Simulation summary

Sr4NiPtCu2P4 (space group Imm2), +2% biaxial strain in the (001) plane by HSE06 hybrid DFT → volume per atom 21.4 Å³/atom
L12 TaRh3, +2.4% uniaxial strain along [001], other dimensions held by r2SCAN meta-GGA → lowest zone-center optical phonon frequency (negative if imaginary) 108.2 1/cm
WPt2Ni (space group #139) by DFT (PBEsol) → c13 246.6 GPa, c33 440.5 GPa, c44 169.1 GPa, ħω_p (directional average) 4.237 eV, basal-plane Drude plasma energy ħω_p 4.655 eV, Drude plasma energy ħω_p along the c axis 3.244 eV
Pb7S2Se2Te3 (space group #166) by HSE12 → computed smallest valence-to-conduction band gap at the same k-point 1.097 eV
Y2S2Te (space group #164) by DFT (PBEsol) → lowest zone-center optical phonon frequency (negative if imaginary) 89.77 1/cm, one-third of the trace of the high-frequency dielectric tensor 8.242, isotropic average of the lattice thermal conductivity tensor at 300 K 3.213 W/m-K, basal-plane (⊥ c) lattice thermal conductivity at T = 300 K 2.919 W/m-K, c-axis lattice thermal conductivity at 300 K 3.800 W/m-K, mean κ_lat of the monoisotopic crystal at T = 300 K 3.244 W/m-K
La4Ru4Si3Ge (space group #107), at 1.5 GPa by PET-MAD-S 1.6 (machine-learned potential) (remark: without LO-TO splitting) → maximum zone-center phonon frequency (no LO-TO splitting) 327 1/cm
In6P2As3Sb (space group P-4m2) by AK13 → directionally averaged hole effective mass (harmonic mean) 0.165 m_0
rock-salt hafnium nitride (space group #225), -1.2% uniaxial strain along [111] by r2SCAN meta-GGA → lattice parameter a 4.518 Å, crystal density 13.87 g/cm³, mean nearest-neighbour distance 2.259 Å, shortest Hf nearest-neighbour distance 2.259 Å, maximum first-shell Hf–neighbour separation r_max 2.259 Å, mean lateral strain ε_lat 0.359 % [lab value: unstrained HfN (Fm-3m): a = 4.525 Å, density = 14 g/cm³]
Zr3Mo (space group #71) by LDA (VWN) → electronic DOS in a window of about ±0.2 eV centered on the Fermi energy 1.101 states/eV per atom, ⟨v_F⟩ 3.558 10⁵ m/s
CsLiHgS2 (space group I-4m2) by rSCAN → heat of formation -1.05 eV/atom
elpasolite-type NaK2GaF6 (space group #225) by DFT (PBEsol) → static dielectric constant ε_0 9.0
Ag2SiS2Te (space group #44) by DFT (PBEsol) → computed smallest valence-to-conduction band gap at the same k-point 0.638 eV
TiAlC2 (space group #123) by DFT-LDA → electronic DOS in a window of about ±0.2 eV centered on the Fermi energy 0.518 states/eV per atom, ⟨v_F⟩ 4.325 10⁵ m/s, Hill-averaged shear modulus G_H 115.6 GPa, Young's modulus (Voigt–Reuss–Hill average) 298.7 GPa, c11 415.1 GPa, c12 187.4 GPa
MgCdZn2Te4 (space group I-42m) by PET-OMAD-S (machine-learned potential) → B_0 42 GPa
InGa2AlSb4 (space group #38), -2% biaxial strain in the (100) plane by DFT (PBEsol) → lowest zone-center optical phonon frequency (negative if imaginary) 29.33 1/cm
MoNiAs (space group P-62m) by MACE-MPA-0 (machine-learned potential) → B_0 243 GPa
Bi2ScAlO6 (space group #148) by DFT (PBEsol) → heat of formation -2.28 eV/atom
SnMo2S5Se (space group #8), -2% biaxial strain in the (001) plane by r²SCAN+rVV10 → computed band-gap energy 0.00 eV
Hf2NbCN2 (space group I4mm) by DFT (PBEsol) (remark: without LO-TO splitting) → maximum zone-center phonon frequency (no LO-TO splitting) 606 1/cm
Cs2S2O5 (space group P1) by DFT (PBEsol) → static dielectric constant ε_0 6.2
Fe3GaAl2 (space group #123), -1.2% biaxial strain in the (001) plane by r2SCAN meta-GGA (remark: doubtful: it relaxed to a cell whose proportions differ from the given one's by over 8%) → electronic DOS in a window of about ±0.2 eV centered on the Fermi energy 0.877 states/eV per atom, spin polarisation in the vicinity of the Fermi level -63.88 %, maximum local spin moment 2.272 μB, E(ε) − E(0) 29.50 meV atom⁻¹, average in-plane stress (tensile positive) -9.405 GPa
ZnSnCl6 (space group #148) by PET-MAD-S 1.6+D3(BJ) (machine-learned potential) → lowest zone-center optical phonon frequency (negative if imaginary) 68.37 1/cm
Cd4SeTe3 (space group Pm), -1% biaxial strain in the (001) plane by PET-OMAD-S (machine-learned potential) → volume per atom 32.4 Å³/atom
TiGe (space group #198), on the lattice of CrGe by PBEsol+SOC → computed band-gap energy 0.00 eV